| formula | space group | case | functional | remark | result | observed |
|---|---|---|---|---|---|---|
| RbFeMo2O8 | P-3 | - | r2SCAN+U | - | energy of formation -2.0 eV per atom | - |
| cubic Th₃Ni₃Bi₄ | I4̄3d | - | r²SCAN | - | energy of formation -0.7 eV per atom | - |
| MgCo3Zn2 | P3m1 | - | r²SCAN | the magnetic order is undecided | net moment 0.9 μB per atom | - |
| rhombohedral Pd₄Ge₃Te₅ | R3 | - | r2SCAN+rVV10 | - | net moment 0.0 μB per atom | - |
| Hg5Ga2S8 | I-4m2 | - | r2SCAN+rVV10 | - | density 6.50 g/cm³; energy above competing phases 40 meV/atom; cohesive energy 2.68 eV/atom | - |
| orthorhombic LiNb₂O₄ | Pnnm | - | PBEsol+DMFT at 600 K | - | magnetic ions' share of the states at the poorer edge of the gap by DMFT, taken as 0 if there is no gap or a wide band sets it 0.00 % | - |
| orthorhombic LiFe₂O₂(BO₃) | Pbam | - | r2SCAN+U | - | net moment 0.0 μB per atom | - |
| orthorhombic Ru₂O₅ | Pbam | - | r²SCAN | - | density 5.84 g/cm³; cohesive energy 4.78 eV/atom; states at Fermi level 0.142 per eV per atom | - |
| triclinic Na₂Cd₁₂S₁₅ | P1 | - | r2SCAN+rVV10 | - | bulk modulus 52 GPa | - |
| monoclinic Zr₇B₃ | P2₁/m | - | r²SCAN | - | density 6.35 g/cm³; energy above competing phases 41 meV/atom; cohesive energy 6.28 eV/atom; states at Fermi level 0.47 per eV per atom | - |
| tetragonal Mg₂Ta₈V₃Be₃₆C₃₀ | P4/mmm | - | GGA-PBEsol | - | energy of formation -0.3 eV per atom | - |
| monoclinic Nb₄VTe₄ | P2/m | - | r²SCAN | - | density 7.27 g/cm³; energy above competing phases 38 meV/atom; cohesive energy 4.85 eV/atom; states at Fermi level 0.11 per eV per atom | - |
| triclinic Au₂Ga₂SiO₄ | P1̄ | spin-restricted | r²SCAN | - | density 7.61 g/cm³; cohesive energy 4.83 eV/atom; states at Fermi level 0.098 per eV per atom | - |
| kalsilite-type KFeSiO₄ | - | - | r2SCAN+U | - | density 2.89 g/cm³; energy above competing phases -11 meV/atom | - |
| orthorhombic Hf₄S₅ | Pca2₁ | - | r2SCAN+rVV10 | - | net moment 0.0 μB per atom | - |
| BaCrHfO6 | P21 | - | r²SCAN | - | energy of formation -2.9 eV per atom | - |
| orthorhombic magnesium selenide | Pnma | - | r²SCAN | - | density 3.19 g/cm³; cohesive energy 3.53 eV/atom | MgSe (phase not stated): density 4.21 g/cm³, cohesive energy 662 kJ/mol (heats of formation) |
| CoAlO3 | R3c | - | r²SCAN | - | volume 8 Å³ per atom | - |
| tetragonal LaTiN₂ | P4/nmm | (101) surface | GGA-PBEsol | - | work function 2.5 eV | - |
| MnAlO3(OH) | Pm | (001) surface | r2SCAN+rVV10 | may be polar | surface energy 1.6 J/m² | - |
| monoclinic BaSnSb₂S₆ | P2₁/c | - | r²SCAN | - | density 4.37 g/cm³; energy above competing phases 15 meV/atom; cohesive energy 3.64 eV/atom | - |
| tetragonal Rh₂CoSb | - | - | r²SCAN | - | largest atomic moment 1.98 μB; magnetisation 0.44 T; size of the spin polarisation at Fermi level 5 %; lead of parallel spins over the best other order 110 meV per magnetic atom | ordered moment 2.24 μB (tetragonal D022 Heusler, single crystal, for Co, 10 K, single-crystal neutron diffraction), saturation moment per atom 0.65 μB (tetragonal D0_22 Heusler, single crystal, 2 K, magnetometry) |
| monoclinic Cd₆BeNiCr₁₆S₃₂ | Cm | (010) surface | r²SCAN | - | surface energy 1.1 J/m² | - |
| tetragonal Rh₇IrAl₈ | P4/mmm | compare: elements | BEEF-vdW | - | formation energy in BEEF-vdW -1.066 eV per atom; spread of the formation energy over BEEF-vdW's ensemble 0.077 eV per atom | - |